[an optimally tuned hybrid with spin-orbit coupling] HfAs2O6F2 [P-3, no. 147]: calculated band gap = 8.30 eV
[r2SCAN] Ta5W5Ge2C8 [R3m, no. 160]: energy of formation = -0.27 eV/atom
[HSE06] Li2ZnO2 [P-4m2, no. 115]: calculated least direct gap = 4.44 eV, density = 3.91 g/cm³
[r2SCAN] K2Cu3RhO6 [R-3m, no. 166] (remark: the magnetic order is undecided): largest atomic moment = 0.52 μB, magnetisation = 0.17 T, size of the spin polarisation at Fermi level = 31 %, lead of parallel spins over the best other order = 0.0 meV per magnetic atom
[HSE06] CsOsCl6 [R-3, no. 148]: calculated band gap = 2.49 eV
[r2SCAN] CaAl2O4 [Cmcm]: energy of formation = -3.24 eV/atom; vs measured: CaAl2O4 (P21/c): formation enthalpy = -2327 kJ/mol (298 K)
[PBE] Ta2FeB2 [P4/mbm]: volume = 11.3 Å³/atom
[Boltzmann equation in PET-MAD, on a structure that the potential relaxed and DFT didn't] K2BaPo2 [P-3m1, no. 164], temperature: 300: share of the lattice thermal conductivity that is tunnelling between modes at 300 K by the Boltzmann equation in a learned potential = 4 %, share of the heat-carrying phonons' scattering that is by four-phonon collisions at 300 K by the Boltzmann equation in a learned potential = 10 %, free path beyond which half of the heat is carried at 300 K by the Boltzmann equation in a learned potential = 17.9 nm
[r2SCAN] Cr3MnZnB5 [Cmcm, no. 63]: density = 6.24 g/cm³, energy above competing phases = 74 meV/atom, cohesive energy = 4.91 eV/atom, states at Fermi level = 0.45 per eV per atom
[r2SCAN] EuZn2Sb2 [P-3m1]: density = 6.63 g/cm³, energy above competing phases = -31 meV/atom, cohesive energy = 2.64 eV/atom, states at Fermi level = 0.11 per eV per atom
[r2SCAN disordered spins, mean field] LaMn2AcO6 [R32, no. 155], transition: Curie: mean-field Curie temperature from disordered spins = 1201 K
[r2SCAN] MoRe4Ni3 [Amm2, no. 38]: volume = 13.2 Å³/atom
[r2SCAN+U] CdCl2-type CoCl2 [R-3m, no. 166]: energy of formation = -1.07 eV/atom; vs measured: formation enthalpy = -313 kJ/mol (CdCl2 type)
[r2SCAN] Mn8Ni3Zn5 [Pm-3m, no. 221]: density = 7.28 g/cm³, energy above competing phases = 13 meV/atom, cohesive energy = 3.11 eV/atom, states at Fermi level = 0.38 per eV per atom
[r2SCAN+rVV10] KCdHfF7 [Cmcm, no. 63]: energy of formation = -3.46 eV/atom
[r2SCAN] BiPtTe [P3m1, no. 156]: net moment = 0.00 μB/atom
[r2SCAN] orthorhombic YMnO3: density = 5.65 g/cm³, energy above competing phases = -39 meV/atom, cohesive energy = 6.20 eV/atom; vs measured: YMnO3 (hexagonal, P63cm): density = 5.14 g/cm³ (single crystal)
[r2SCAN] Cr2SiB2 [P63/mmc, no. 194], without spin polarization: volume = 9.4 Å³/atom
[PBE] Sr2ZnP2 [Cmc21, no. 36]: net moment = 0.00 μB/atom
[r2SCAN] Mn2BeB2 [Cmmm, no. 65]: density = 5.59 g/cm³, energy above competing phases = 67 meV/atom, cohesive energy = 4.86 eV/atom, states at Fermi level = 0.30 per eV per atom
[LDA] Cs2AgPtCl5 [P4/mmm]: volume = 26.9 Å³/atom
[r2SCAN] NaY5S8 [I-4, no. 82]: calculated least direct gap = 2.49 eV
[r2SCAN] NaNi3GaO5 [R3m, no. 160] (remark: the magnetic order is undecided): largest atomic moment = 1.56 μB, magnetisation = 0.24 T, size of the spin polarisation at Fermi level = 90 %, lead of parallel spins over the best other order = -73 meV per magnetic atom
[r2SCAN] Sc7Os2Te2 [Imm2], no spin: bulk modulus = 84 GPa
[r2SCAN+rVV10] ThSiO4 [I41/a]: density = 7.50 g/cm³, energy above competing phases = 27 meV/atom, cohesive energy = 7.42 eV/atom; vs measured: ThSiO4 (thorite, I41/amd): density = 6.668 g/cm³ (X-ray)
[PBE] NiAs-type MoN [P63/mmc, no. 194]: volume = 10.1 Å³/atom; vs measured: MoN (P63mc): volume = 10.01 Å³/atom (diffraction)
[PBE] Ir2MnSi [Fm-3m, no. 225]: density = 14.21 g/cm³, energy above competing phases = 160 meV/atom, cohesive energy = 6.13 eV/atom, states at Fermi level = 0.38 per eV per atom
[r2SCAN+U] Rb2FeF5 [Pnma, no. 62]: largest atomic moment = 4.03 μB, magnetisation = 0.00 T, lead of parallel spins over the best other order = -33 meV per magnetic atom; vs measured: ordered moment = 3.5 μB (for Fe, extrapolated to 0 K)
[PBE] TlNi2S3 [P-3m1, no. 164]: density = 5.72 g/cm³, energy above competing phases = -18 meV/atom, cohesive energy = 3.84 eV/atom
[r2SCAN] Cs2Be2(SO4)3 [Cm, no. 8]: density = 3.05 g/cm³, energy above competing phases = 44 meV/atom, cohesive energy = 4.69 eV/atom
[r2SCAN] InGaTe2 [Cmc21]: net moment = 0.00 μB/atom
[r2SCAN linear response, mean field] LiNbO3-type FeScO3 [R3c, no. 161]: mean-field Néel temperature by linear response = 857 K